With DFT-r2SCAN, we obtain for Mg3Zr2TaZn3Sn3 in P-1 a polycrystalline longitudinal elastic wave velocity vl of 4.829 km/s, an aggregate shear-wave velocity VS of 2.813 km/s and a θD^el of 348.1 K. Calculations on an indium substitutional on mercury (In_Hg) in HgBa2 in I4/mmm (1/9 substitution) with DFT-r2SCAN yield a ΔE_sub of 0.03 eV. Calculations on the (11-20) surface of CsSrSbBr6 in P312 (3.8 Å film) with DFT-HSE06 (remark: doubtful: the cells may differ in a second way, such as a distortion that only some of them made, so their differences needn't come from the stated change) yield a conduction band minimum below the vacuum level of 3.79 eV. With DFT-r2SCAN, we obtain for Ba substituting for Cs in CsFeF4 in Pbcm (1 in 4) (remark: not the ground state) a theoretical maximum bandgap in the neighbourhood of the Fermi energy of 1.470 eV and a theoretical E_gap (HOMO-LUMO) of 0.000 eV. Calculations on Mg2SiO4 in P-3m1 with DD-r2SCANH yield a theoretical maximum bandgap in the neighbourhood of the Fermi energy of 8.980 eV and a theoretical E_gap (HOMO-LUMO) of 8.980 eV. As measured, Mg2SiO4 (forsterite, Pnma) has a band gap of 8.7 eV (300 K, normal-incidence specular reflectance). Calculations on a VCsCl6(110) slab in F-43m (film 17.7 angstroms in thickness) with DFT-HSE06 yield a surface energy σ of 0.03 J/m2. Calculations on a tungsten substitutional on chromium (W_Cr) in Co3Cr in Pm-3m (1/8 substitution) with DFT-r2SCAN yield a density of states within about 0.4 eV of the Fermi energy of 1.144 states/eV per atom, an electron spin polarization in an energy window around EF of -8.27 % and a max. atomic spin moment ms of 1.516 μ_B. Calculations on a neutral missing rhodium atom (V_Rh) in Ag7Rh in Fm-3m (periodic cell with 32 atoms) with HISS yield a density of states within about 0.4 eV of the Fermi energy of 0.274 states/eV per atom. With DFT-PBEsol, we obtain for a Zn2Co3Nb2(0001) slab in R-3m (film 12.6 angstroms in thickness) an average nearest-neighbor distance ⟨dNN⟩ of 2.447 Å, a vertical distance between the film's topmost and bottommost nuclei of 11.27 Å and a shortest interatomic distance of 2.419 Å. Calculations on MnScGe in P4/nmm with LDA+SOC yield a density of states within about 0.4 eV of the Fermi energy of 0.876 states/eV per atom, a max. atomic spin moment ms of 1.932 μ_B and a largest magnitude of the atomic orbital moment μL of 0.018 μ_B. Calculations on a neutral missing aluminum atom (V_Al) (9-fold site) in Al3Zn2La2 in P21/m (28-atom simulation cell, with respect to the elemental phases) with DFT-PBEsol yield a formation energy E_f of 1.60 eV. With MS-PBEl, we obtain for FePt in Pmma a density of states within about 0.4 eV of the Fermi energy of 0.789 states/eV per atom, an electron spin polarization in an energy window around EF of -49.42 % and a max. atomic spin moment ms of 3.129 μ_B. As measured, FePt (P4/mmm) has an ordered moment of 2.8 μB (for Fe).